Crystal & Symmetry & Functional & Result & experiment \\
\hline
KPd2Te3 & R-3m & HSE06 & calculated least direct gap 0.42 eV & - \\
trigonal CuLaAsH & P3m1, no. 156 & r2SCAN & calculated least direct gap 1.16 eV & - \\
rhombohedral SrLi2K2P2 & R-3m, no. 166 & r2SCAN+rVV10 & calculated least direct gap 1.18 eV & - \\
orthorhombic AlLiCs2P2 & Ibam, no. 72 & r2SCAN+rVV10 & calculated least direct gap 1.94 eV & - \\
orthorhombic BiSCl & Pnma, no. 62 & HSE06 & calculated least direct gap 2.84 eV & band gap 1.89 eV (experimental value quoted from Springer Materials) \\
monoclinic InS & C2/m, no. 12 & HSE06 & calculated least direct gap 2.14 eV & InS (Pnnm): smallest direct gap 2.44 eV (single crystal, 300 K, optical measurements) \\
trigonal CuSi2I3 & P-3m1, no. 164 & HSE06+D3 & calculated least direct gap 1.36 eV; density 4.89 g/cm³; energy above competing phases 83 meV/atom & - \\
tetragonal TeO2 & P41212, no. 92 & r2SCAN+rVV10 & calculated least direct gap 3.87 eV & smallest direct gap 3.79 eV (alpha-TeO2 (paratellurite), powder, diffuse reflectance spectroscopy) \\